First-principles data

crystal	symmetry	system	functional	result	lab value
LN-type zinc metastannate	-	temperature: 300, bands: hse06, carriers: electrons, doping: 19	strained cells' stresses (r²SCAN)	longitudinal modulus used as AMSET input 307 GPa	-
HgTe9	C2	-	r²SCAN+rVV10	computed bandgap 0.72 eV	-
orthorhombic WRu$_2$	Pnma	-	DFT-r2SCAN	total magnetic moment per atom 0.00 μB per atom	-
KNa3Si8	P6/mmm	-	DFT-r2SCAN	formation energy 0.09 eV atom⁻¹	-
LiGaGe2Si5As2	Cm	-	r²SCAN+rVV10	mass density 3.73 g cm⁻³; atomisation energy per atom 4.07 eV atom⁻¹	-
trigonal Mg$_3$Nb$_6$O$_{11}$	P-3m1	-	r²SCAN+rVV10	bulk modulus B$_0$ 201 GPa	-
monoclinic Cu$_2$Ge$_3$O$_8$	C2/m	-	r²SCAN+U	mass density 5.87 g cm⁻³; E$_{compound}$ − E$_{competing}$ phases 61 meV atom⁻¹	-
Os2B	P63/mmc	-	DFT-r2SCAN	bulk modulus B$_0$ 387 GPa	-
cubic Cs$_2$MgCl$_4$	Fd-3m	-	DFT-r2SCAN	formation energy -2.17 eV atom⁻¹	-
trigonal SrGaSn	P3m1	-	anisotropic Eliashberg theory in r²SCAN	r2SCAN superconducting critical temperature from the anisotropic Eliashberg equations 4.6 K	-
tetragonal zirconium orthosilicate	I4$_1$/amd	-	DFT-HSE06	volume per atom 10.9 A^3/atom	volume 10.88 Å³/atom (diffraction)
tetragonal magnesium orthosilicate	I-42d	-	r²SCAN, Reuss's bound at 300 K	Reuss bulk modulus K$_R$ at 300 K (r2SCAN) 55.7 GPa	Mg2SiO4 (olivine, Pnma): bulk modulus 129 GPa (adiabatic)